Calculated properties

InS (space group P63/mmc), sheet, 2 layers by PBE+D3 → E_vac − E_CBM 4.50 eV
Al2C3Ti5 MAX phase, Nb_{Ti} center (site 1 of 3), 20% Nb-doped by SCAN → density of states within about 0.4 eV of the Fermi energy 0.342 states/eV per atom
InGaN2 (space group P3m1), neutral Ga-on-In antisite, 36-atom cell by DFT (PBEsol) → mean outward relaxation of the nearest neighbours around the defect -0.155 Å, greatest distance moved by any host atom 0.165 Å
InAlAsP (space group P3m1) by HSE06@PBE → calculated minimum direct band gap 1.940 eV
Ta6Zr (space group R-3, rhombohedral) by vdW-DF-cx → density of states within about 0.4 eV of the Fermi energy 1.371 states/eV per atom
ordered Ga0.5Al0.5N (space group R3m, rhombohedral), (11-20)-oriented surface, 9.4 Å thick by HSE06@PBE → calculated band gap 3.34 eV
As2In7Sb6Sn (space group Fmm2, orthorhombic), near pair by PET-OMat-S (machine-learned potential) → defect–defect interaction energy (negative if attractive) 0.182 eV
NiRu (space group R-3m, rhombohedral) by r2SCAN meta-GGA → calculated band gap 0.00 eV
C54 Ge2Ti (space group Fddd, orthorhombic) by r2SCAN meta-GGA → unit-cell parameter a 5.044 Å, b lattice parameter 8.623 Å, c 8.736 Å [measured: a = 8.618, b = 5.037, c = 8.796 Å (powder XRD, on the paper's own axes)]
CrCs2S2 (space group Ibam, orthorhombic), Br_{S} center, 25% Br-doped by DFT-LDA (remark: doubtful) → density of states within about 0.4 eV of the Fermi energy 0.325 states/eV per atom, spin polarization P close to the Fermi level 74.41 %
Cd3Th, (0001)-cut slab, roughly 10 Å in thickness, outermost Cd sites occupied by Ag by DFT (PBEsol) (remark: doubtful) → density of states within about 0.2 eV of the Fermi energy 0.884 states/eV per atom
NiRuSi4 (space group C2/m, monoclinic), (100)-oriented surface, 12.4 Å thick by DFT (PBEsol) → work function φ 5.03 eV